Task: estimate the rVV10 result for cubic perovskite FeSrO3 (space group Pm-3m) (-3% equibiaxial strain in (110)).
Answer: net magnetization 0.68 μB per atom
In experiments on unstrained FeSrO3 (Pm-3m), the saturation moment per atom is 0.7 μB (in a saturating field, 4 K, pulsed-field magnetization along [111]).